First-principles data

With PET-OMat-S (machine-learned potential), we obtain for InLi2Ce [P4/mmm, no. 123] (P4/mmm atomic arrangement with 33% mixed pairs) a volume of 22.3 Å³/atom.

In experiments on C15H10O2 (P-1), the volume is 9.78 Å³/atom (296 K, diffraction). With optB86b-vdW, we obtain for C15H10O2 [P-1, no. 2] a volume of 9.2 Å³/atom.

Calculations on MnCs2F5 [P4/mmm, no. 123] with LDA (remark: not the ground state) yield a volume of 19.5 Å³/atom.

Calculations on Sn6AuPd [R-3, no. 148] with PBEsol yield a volume of 24.2 Å³/atom.

With r2SCAN+D3(BJ), we obtain for C22I14 [C2/m, no. 12] a volume of 24.3 Å³/atom.

Calculations on 1T-vanadium disulfide (at a pressure of 6 GPa) with r2SCAN+D3(BJ) yield a volume of 15.3 Å³/atom.

Calculations on RhGe2 [Fm-3m, no. 225] with PET-OMat-S (machine-learned potential) yield a volume of 17.6 Å³/atom.

Calculations on V3Ta3Ti2 [Immm, no. 71] with SG4 yield a volume of 15.7 Å³/atom.

Calculations on AlPt7 [Fm-3m, no. 225] (+1% [111] uniaxial strain) with PBEsol yield a volume of 14.9 Å³/atom.

Calculations on hafnium triselenide (HfSe3) [Cmcm, no. 63] with r2SCAN+D3(BJ) yield a volume of 23.8 Å³/atom.

Calculations on Cd2BaCs2Se4 [C2/m, no. 12] with PBEsol yield a volume of 34.2 Å³/atom.

With PBEsol, we obtain for Cu3LiNa2C6 [R32, no. 155] a volume of 18.5 Å³/atom.